Computed values

We ran PET-MAD-S 1.6 (machine-learned potential) on AuMg₄ in I4/mmm (remark: doubtful: it relaxed to a cell whose proportions differ from the given one's by over 8%) and found that its ΔHf is -0.3 eV atom⁻¹. We ran r²SCAN+SOC on Cs₂BaMgI₂Br₄ in I4/mmm (remark: doubtful: it includes the strain energy of another functional's geometry) and found that its ΔHf is -2.1 eV atom⁻¹. We ran r²SCAN on ZnRuGa in Pmmm and found that its cell volume per atom is 17 Å³ per atom. We ran HSE on chalcopyrite MgSiP2 in I-42d (+2% uniaxial strain along [110], other dimensions held) and found that its theoretical band-gap energy is 2.0 eV. Measurements on unstrained MgSiP2 (chalcopyrite, I-42d) find a band gap of 2.34 eV (UV-vis-NIR transmittance). When Sr2Mg2HfScAu4 in C222 is calculated with HSE, the ΔHf is -0.5 eV atom⁻¹. We ran DFT-LDA on SrRuTeO₆ in P312 (-0.8% uniaxial strain along [0001]) and found that its magnetic moment per atom is 0.2 Bohr magnetons per atom. We ran GGA-PBEsol on Cu3Au-type Mn₃Ge (-2.4% uniaxial strain along [001]) and found that its cell volume per atom is 12 Å³ per atom. We ran r²SCAN on SiGe3O8 in P1 and found that its ε∞ (isotropic average) is 2.476 and its directionally averaged long-wavelength refractive index is 1.574. When MgCd₄Se₅ in I-4m2 is calculated with PET-OMAD-S (machine-learned potential), the K0 is 50 GPa. We ran r²SCAN on MnPd₂PtO₆ in Cmmm (+1.5% biaxial strain in the (001) plane) and found that its unit-cell edge length a is 7.235 angstrom, its lattice parameter b is 10.08 angstrom, its lattice parameter c is 3.107 angstrom, its ρ is 8.194 g/cm³, its avg. NN distance rNN is 2.013 angstrom and its shortest O–neighbor distance in the first coordination shell is 1.956 angstrom. We ran vdW-DF2 on Y₂LuAlO in P4/mmm and found that its electronic density of states near the Fermi level (within about 0.2 eV) is 0.672 states/eV per atom. When Mg₂CdCuS₄ in R3m is calculated with SG4, the theoretical band-gap energy is 0.0 eV. When SnS₂ (tin disulfide) in Fd-3m (-2.4% uniaxial strain along [001]) is calculated with CHGNet 0.3.0 (machine-learned potential), the cell volume per atom is 25 Å³ per atom. We ran r²SCAN on TiMoSi₂ in C2/m (on the lattice of TiNbSi2) and found that its avg. NN distance rNN is 2.595 angstrom and its avg. NN distance at the Mo site (12 neighbors) is 2.804 angstrom. We ran HSE on Pd₅Ag₃ in Cmmm (remark: without LO-TO splitting) and found that its highest optical phonon frequency at Γ is 199 cm⁻¹. When Ge₄SSeTe₂ in R3m is calculated with PET-OMat-S (machine-learned potential), the ΔHf is -0.1 eV atom⁻¹. When InAlN₂ in P-4m2 (at 3 GPa) is calculated with GGA-PBEsol, the cell volume per atom is 13 Å³ per atom. When W₄S₅Se₃ in P3m1 is calculated with rVV10 (remark: without LO-TO splitting), the highest optical phonon frequency at Γ is 409 cm⁻¹. We ran GGA-PBEsol on Si₃GeC₄ in P-43m and found that its cell volume per atom is 11 Å³ per atom. When Sc₃In₂Al in P4/mmm is calculated with r²SCAN (remark: doubtful), the room-temperature resistivity is 29 μΩ·cm. We ran r²SCAN on Sc₂YN₃ in Cmcm and found that its cell volume per atom is 13 Å³ per atom. We ran HSE on L12 PtNi3 in Pm-3m (+2% biaxial strain in the (110) plane, other dimensions held) (remark: doubtful: the cells may be in different spin or electronic states, so their differences needn't come from the stated change) and found that its electronic density of states near the Fermi level (within about 0.2 eV) is 0.358 states/eV per atom, its spin polarization P close to the Fermi level is -62.67 %, its maximum spin magnetic moment on a single atom is 1.228 μB, its E_strain is -50.27 meV per atom and its average in-plane stress (tensile positive) is 7.823 GPa. When Ca₂Ir in Fm-3m is calculated with r²SCAN, the electronic density of states near the Fermi level (within about 0.2 eV) is 0.800 states/eV per atom, the mean Fermi speed is 3.891 10⁵ m/s, the G_VRH is 21.51 GPa, the VRH-averaged elastic modulus E is 56.62 GPa, the C11 is 107.1 GPa and the C12 is 23.49 GPa. We ran r²SCAN on Nb2WC2 in R3m and found that its ΔHf is -0.5 eV atom⁻¹. When Si₂CGe in P3m1 is calculated with MS1, the ΔHf is 0.4 eV atom⁻¹. We ran evGW@r²SCAN on MgCd2Zn3Te6 in P3m1 and found that its theoretical minimum direct energy gap is 2.226 eV. When ScGaCu₂O₄ in P-3m1 (1 + 1 superlattice) is calculated with GGA-PBEsol (remark: doubtful: two programs disagree under PBEsol), the average κL at room temperature is 13.99 W m⁻¹ K⁻¹, the phonon thermal conductivity along the c-axis at room temperature is 18.64 W m⁻¹ K⁻¹ and the mean phonon thermal conductivity κph at room temperature, excluding phonon-isotope scattering is 14.21 W m⁻¹ K⁻¹. We ran WC on ZrCrAu8 in P4/m and found that its electronic density of states near the Fermi level (within about 0.2 eV) is 0.407 states/eV per atom and its maximum spin magnetic moment on a single atom is 3.540 μB. When BaCa₂As₂ in P-3m1 (on the lattice of BaCa2P2) is calculated with ωB97X, the theoretical band-gap energy is 6.3 eV. We ran GGA-PBEsol on MoGe in P4/nmm (remark: without LO-TO splitting) and found that its highest optical phonon frequency at Γ is 250 cm⁻¹. We ran SevenNet-0 (machine-learned potential) on CoPd₃Si₈ in Pm-3m and found that its ΔHf is -0.3 eV atom⁻¹. When Cd₂Si₂PSbAs₂ in C2 (-1% uniaxial strain along [010]) is calculated with r²SCAN, the E_strain is 0.495 meV per atom and the uniaxial stress (tension positive) is -0.641 GPa.